Q: What does DFT-LDA give for NaMoCl6 [R-3] (+3% uniaxial strain along [0001])?
A: The atomic volume is 22 A^3/atom.

Task: estimate the rVV10 result for ordered GaTe0.75Se0.25 [#156] (P = 1.5 GPa).
Answer: atomic volume 29 A^3/atom

Task: estimate the PET-OMAD-S (machine-learned potential) result for Hf1 O2 [#29] (+1% equibiaxial strain in (100)).
Answer: atomic volume 11 A^3/atom
In the lab, unstrained Hf1 O2 (P21/c) shows a volume of 11.53 Å³/atom (diffraction).

Task: estimate the DFT (PBEsol) result for Cu1 In2 P1 Se2 [#119].
Answer: atomic volume 25 A^3/atom

Q: What does DFT (PBEsol) give for AuPd [P-6m2]?
A: The atomic volume is 16 A^3/atom.

Task: estimate the PET-OMat-S (machine-learned potential) result for ordered Mn2Ga0.5Al0.5 [#65] (-2.4% equibiaxial strain in (001)).
Answer: atomic volume 11 A^3/atom

Task: estimate the rVV10 result for Pt2 Se6 Ti1 [#164] (P = 8 GPa).
Answer: atomic volume 20 A^3/atom

Task: estimate the rVV10 result for Nb1 S2 [#8].
Answer: atomic volume 20 A^3/atom

Q: What does DFT (PBEsol) give for Ni1 Sc1 Si1 [#189]?
A: The atomic volume is 14 A^3/atom.
When Ni1 Sc1 Si1 (Pnma) is measured, the volume is 14.81 Å³/atom (diffraction).

Q: What does DFT (PBEsol) give for Mo4 Ta1 W3 [#47] (-1.5% equibiaxial strain in (100))?
A: The atomic volume is 15 A^3/atom.

Task: estimate the DFT (PBEsol) result for Ge2 Ru2 Sr1 [#139] (remark: doubtful: it relaxed to a cell whose proportions differ from the given one's by over 8%).
Answer: atomic volume 19 A^3/atom

Task: estimate the r2SCAN meta-GGA result for Cs1 F6 Fe1 [#166].
Answer: atomic volume 17 A^3/atom

Task: estimate the HSE06 hybrid DFT result for O3 W1 [#113].
Answer: atomic volume 14 A^3/atom
When O3 W1 (P21/c) is measured, the volume is 13.24 Å³/atom (diffraction).

Task: estimate the MS0 result for ε-Au3In.
Answer: atomic volume 18 A^3/atom
In experiments on it, the volume is 17.98 Å³/atom (diffraction).

Q: What does DFT (PBEsol) give for Mg1 S2 Se4 Zn5 [#8] ([001] axis strained uniaxially by -1.5%)?
A: The atomic volume is 22 A^3/atom.

Q: What does PET-OMAD-S (machine-learned potential) give for Ti2C [R-3m]?
A: The atomic volume is 13 A^3/atom.

Q: What does PET-OMAD-S (machine-learned potential) give for Zr2CN4 [P-3m1]?
A: The atomic volume is 12 A^3/atom.

Task: estimate the DFT-LDA result for S1 Te1 Ti1 [#164] (-3% equibiaxial strain in (0001)).
Answer: atomic volume 20 A^3/atom

Q: What does HISS give for ordered Sr1.75Ca0.25As [#160]?
A: The atomic volume is 45 A^3/atom.

Q: What does r2SCAN meta-GGA give for Al1 Mg1 Pt2 Sr1 [#119]?
A: The atomic volume is 21 A^3/atom.

Task: estimate the BEEF-vdW result for Ge1 Ni2 Si5 Sr2 [#38].
Answer: atomic volume 18 A^3/atom

Task: estimate the PET-OMAD-S+D3(BJ) (machine-learned potential) result for Ca2CuO2Br [R-3m].
Answer: atomic volume 18 A^3/atom

Q: What does DFT (PBEsol) give for Cd3 Hg1 Se4 Sn4 [#156]?
A: The atomic volume is 25 A^3/atom.

Q: What does PET-OMat-S (machine-learned potential) give for GdTaO4 [P2/c] (-2% biaxial strain in the (001) plane)?
A: The atomic volume is 13 A^3/atom.
In the lab, unstrained GdTaO4 (P2/c) shows a volume of 12.61 Å³/atom (diffraction).